First-principles data

[HSE06@PBE] Hf2GeSiO8 (I-4), Zr substituting for Hf (site 2 of 2), 1 in 4: calculated largest energy gap near the Fermi level = 6.187 eV, calculated ε(lowest unoccupied) − ε(highest occupied) = 6.187 eV
[r2SCAN] rhombohedral Mg3Zn2O5 (R-3m, #166), N_{O} defect (site 1 of 3), substitution level 1/20: calculated largest energy gap near the Fermi level = 2.435 eV, calculated ε(lowest unoccupied) − ε(highest occupied) = 0.000 eV
[B3LYP] triclinic Sb6SeTe8 (P1, #1) (remark: doubtful: the step to a band edge, which was taken from another method's bands, may not hold here): calculated largest energy gap near the Fermi level = 0.713 eV, calculated ε(lowest unoccupied) − ε(highest occupied) = 0.713 eV
[PBEsol+D3] tetragonal SnGeSe4 (I-4, #82), V_{Sn}⁰ defect, biaxially strained by +0.8% in the (001) plane, cell of 30 atoms: calculated largest energy gap near the Fermi level = 0.566 eV, calculated ε(lowest unoccupied) − ε(highest occupied) = 0.566 eV
[PBE] monoclinic GaAl3O6 (Cm, #8): calculated largest energy gap near the Fermi level = 3.540 eV, calculated ε(lowest unoccupied) − ε(highest occupied) = 3.540 eV; vs measured: GaAl3O6 (alloy, R-3c): band gap = 7.88 eV (film, XPS energy-loss onset)
[HSEsol] alpha-Si3N4 (P31c, #159): calculated largest energy gap near the Fermi level = 6.014 eV, calculated ε(lowest unoccupied) − ε(highest occupied) = 6.014 eV; vs measured: optical gap = 5.6 eV (powder, diffuse reflectance edge)
[r2SCAN] monoclinic Li5PCl2 (P2/m, #10): calculated largest energy gap near the Fermi level = 2.007 eV, calculated ε(lowest unoccupied) − ε(highest occupied) = 2.007 eV
[r2SCAN] CdZn2Te3 (P63mc), Cu substituting for Zn (site 1 of 2), 1 in 12: calculated largest energy gap near the Fermi level = 1.215 eV, calculated ε(lowest unoccupied) − ε(highest occupied) = 0.000 eV
[optB88-vdW] hexagonal WMo3S6Se2 (P-6m2, #187): calculated largest energy gap near the Fermi level = 0.764 eV, calculated ε(lowest unoccupied) − ε(highest occupied) = 0.764 eV
[HSE06@PBE] MoSSe (P3m1), neutral Se vacancy (site 2 of 4), 36-atom cell: calculated largest energy gap near the Fermi level = 0.833 eV, calculated ε(lowest unoccupied) − ε(highest occupied) = 0.833 eV; vs measured: MoSSe (P3m1): optical gap = 1.68 eV (film, 1 layer, photoluminescence)
[HSEsol] spinel CuAl5S8: calculated largest energy gap near the Fermi level = 2.487 eV, calculated ε(lowest unoccupied) − ε(highest occupied) = 2.487 eV
[LDA] GeSi5N8 (Pm): calculated largest energy gap near the Fermi level = 3.896 eV, calculated ε(lowest unoccupied) − ε(highest occupied) = 3.896 eV
[HSE06@PBE] rhombohedral MgCN2 (R-3m, #166), O_{i}⁰ defect, 32-atom simulation cell: calculated largest energy gap near the Fermi level = 4.443 eV, calculated ε(lowest unoccupied) − ε(highest occupied) = 4.443 eV
[GLLB-SC] InGa2AlO6 (R3), neutral Al-on-In antisite, 40-atom cell: calculated largest energy gap near the Fermi level = 4.942 eV, calculated ε(lowest unoccupied) − ε(highest occupied) = 4.942 eV
[PBE0] tetragonal HfZrSi2O8 (I-4, #82), P_{O} defect (site 1 of 2), substitution level 1/16 (remark: doubtful): calculated largest energy gap near the Fermi level = 2.504 eV
[PBE] TeSe (C2): calculated largest energy gap near the Fermi level = 0.490 eV, calculated ε(lowest unoccupied) − ε(highest occupied) = 0.490 eV; vs measured: Se0.5Te0.5 (alloy, P3121): optical gap = 0.75 eV (approximate, nominal composition, optical absorption)
[PBE+D3(BJ)] tetragonal NaZnP (P4/nmm, #129), Cu_{Zn} defect, +3% biaxial strain in the (001) plane, 1/8 doping: calculated largest energy gap near the Fermi level = 0.560 eV, calculated ε(lowest unoccupied) − ε(highest occupied) = 0.000 eV
[PBE] tetragonal MgAl2S2Se2 (I41md, #109), Al_{i}⁰ defect, 28-atom simulation cell: calculated largest energy gap near the Fermi level = 0.254 eV, calculated ε(lowest unoccupied) − ε(highest occupied) = 0.000 eV
[HSE06] monoclinic La2Y2N3F3 (Pm, #6), Sr_{La} defect (next to 4 F and 3 N), doped with 12.5% strontium: calculated largest energy gap near the Fermi level = 1.902 eV, calculated ε(lowest unoccupied) − ε(highest occupied) = 0.000 eV
[HSE06] Cu2AlGaO4 (P-3m1), Na substituting for Cu, 1 in 8: calculated largest energy gap near the Fermi level = 2.637 eV, calculated ε(lowest unoccupied) − ε(highest occupied) = 2.637 eV; vs measured: undoped CuAl0.5Ga0.5O2 (alloy, R-3m): band gap = 2.84 eV (optical absorption)
[PBE+D3(BJ)] 3C-GaP, H_{i}⁰ defect, 32-atom simulation cell: calculated largest energy gap near the Fermi level = 1.049 eV, calculated ε(lowest unoccupied) − ε(highest occupied) = 0.000 eV; vs measured: GaP (F-43m): band gap = 2.25 eV (p-type)
[PBE] SiGe5N8 (Pm): calculated largest energy gap near the Fermi level = 2.571 eV, calculated ε(lowest unoccupied) − ε(highest occupied) = 2.571 eV
[PBEsol] tetragonal ZrTiO4 (I-4m2, #119), -1% biaxial strain in the (001) plane: calculated largest energy gap near the Fermi level = 2.363 eV, calculated ε(lowest unoccupied) − ε(highest occupied) = 2.363 eV; vs measured: unstrained ZrTiO4 (alloy, Pbcn): band gap = 3.65 eV (diffuse reflectance at room temperature)
[PBE] hexagonal GaAl2N3 (P63mc, #186), C_{N} defect (next to 1 Al and 3 Ga), doped with 5.56% carbon: calculated largest energy gap near the Fermi level = 2.587 eV, calculated ε(lowest unoccupied) − ε(highest occupied) = 0.000 eV; vs measured: GaAl2N3 (alloy, P63mc): band gap = 4.87 eV (film, optical transmittance and reflectance)
[HSE06] Si (P-1): calculated largest energy gap near the Fermi level = 0.819 eV, calculated ε(lowest unoccupied) − ε(highest occupied) = 0.819 eV; vs measured: Si (crystalline, Fd-3m): band gap = 1.1 eV
[optB86b-vdW] orthorhombic MgZnF4 (Cmmm, #65), biaxial ε∥ = -2% on (001) ≡ {001}_tet: calculated largest energy gap near the Fermi level = 4.793 eV, calculated ε(lowest unoccupied) − ε(highest occupied) = 4.793 eV
[PBE] monoclinic HfZrO4 (Pc, #7): calculated largest energy gap near the Fermi level = 3.837 eV, calculated ε(lowest unoccupied) − ε(highest occupied) = 3.837 eV
[HSE03] c-BP: calculated largest energy gap near the Fermi level = 1.807 eV, calculated ε(lowest unoccupied) − ε(highest occupied) = 1.807 eV; vs measured: band gap = 2.2 eV (powder, optical spectroscopy)
[PBE] GeSi13 (R3m) (remark: doubtful: the k-points may have missed a band edge, or a crossing of bands): calculated largest energy gap near the Fermi level = 0.663 eV, calculated ε(lowest unoccupied) − ε(highest occupied) = 0.663 eV
[HSE06] orthorhombic GeTiO4 (Cmmm, #65), substitutional vanadium on the Ti site, substitution level 1/4 (remark: doubtful): calculated largest energy gap near the Fermi level = 2.754 eV
[LDA] tetragonal scheelite BiVO4, Bi_{V}⁰ defect, 24-atom simulation cell: calculated largest energy gap near the Fermi level = 1.132 eV, calculated ε(lowest unoccupied) − ε(highest occupied) = 1.132 eV
[GFN1-xTB (tight binding)] hexagonal WMoS2Se2 (P-6m2, #187): calculated largest energy gap near the Fermi level = 1.355 eV, calculated ε(lowest unoccupied) − ε(highest occupied) = 1.355 eV; vs measured: WMoS2Se2 (alloy, P63/mmc): optical gap = 1.74 eV (nanostructure, UV-Vis absorbance)